Simulation summary

CuGaS2 (space group P3m1, No. 156) / MACE-MPA-0 (machine-learned potential) (remark: without LO-TO splitting) / highest-frequency Γ mode without LO–TO splitting: 353 cm⁻¹; vs measured: CuGaS2 (chalcopyrite, I-42d): highest zone-centre phonon = 372 cm⁻¹ (Raman spectroscopy)
ZrTi5N6 (space group C2/m, No. 12) / PET-OMat-S (machine-learned potential) (remark: without LO-TO splitting) / highest-frequency Γ mode without LO–TO splitting: 604 cm⁻¹
AlNbO4 (space group Pbcn, No. 60) / r²SCAN+rVV10 (remark: without LO-TO splitting) / highest-frequency Γ mode without LO–TO splitting: 864 cm⁻¹
BaScGeSi (space group Amm2) / MACE-MPA-0 (machine-learned potential) (remark: without LO-TO splitting) / highest-frequency Γ mode without LO–TO splitting: 246 cm⁻¹
CoCuSi4 (space group R-3m, No. 166) / PBE (remark: without LO-TO splitting) / highest-frequency Γ mode without LO–TO splitting: 356 cm⁻¹
RuNiSi2 (space group P21) / PBEsol (remark: without LO-TO splitting) / highest-frequency Γ mode without LO–TO splitting: 440 cm⁻¹
HfWN2 (space group P-6m2) / SevenNet-l3i5 (machine-learned potential) (remark: without LO-TO splitting) / highest-frequency Γ mode without LO–TO splitting: 535 cm⁻¹
Cd3Hg2SeTe4 (space group I-4m2, No. 119) / PET-OMAD-S+D3(BJ) (machine-learned potential) (remark: without LO-TO splitting) / highest-frequency Γ mode without LO–TO splitting: 178 cm⁻¹